Simulation summary

| compound | space group | case | method | volume [Å³/atom] | measured |
|---|---|---|---|---|---|
| tetragonal Mg2Cd3ZnSe6 | No. 115 | - | vdW-DF3-opt1 | 26.3 | - |
| YCoSi | P4/nmm | - | PBEsol | 16.8 | - |
| monoclinic Cd2HgSe3 | No. 8 | - | HSE06 | 29.2 | - |
| trigonal LaZrBiO6 | No. 149 | - | HSE06 | 15.1 | - |
| t-lanthanum vanadate | - | - | HSE06 | 15.1 | LaVO4 (P21/c): volume 13.91 Å³/atom (diffraction) |
| tetragonal LaPtIn3 | No. 107 | +1% biaxial strain in the (001) plane | PBEsol | 24.2 | - |
| orthorhombic potassium niobate | - | - | optB88-vdW | 13.3 | volume 12.94 Å³/atom (diffraction) |
| hexagonal MnCoGe | No. 194 | -3% uniaxial strain along [11-20] | PBEsol | 11.6 | - |
| rhombohedral MgLu2SiO6 | No. 148 | - | r²SCAN+D3(BJ) | 10.0 | - |
| rhombohedral AlB4N5 | No. 160 | at 10 GPa | GFN1-xTB (tight binding) | 6.7 | - |
| rhombohedral InYO2 | No. 166 | - | HSE06 | 16.6 | - |
| tetragonal BaScGeF | No. 129 | - | PBEsol | 24.4 | - |
| tetragonal CuAgCoBr4 | No. 82 | +1.5% uniaxial strain along [110] | PBEsol | 26.4 | - |
| monoclinic BaSrC2O6 | No. 6 | - | MACE-MPA-0 (machine-learned potential) | 15.3 | - |
| PF3 | Ama2 | at 1.5 GPa | LDA | 13.8 | - |
| WZ gallium arsenide | - | +1.5% biaxial strain in the (11-20) plane | r²SCAN | 23.3 | unstrained GaAs (F-43m): volume 22.59 Å³/atom (diffraction) |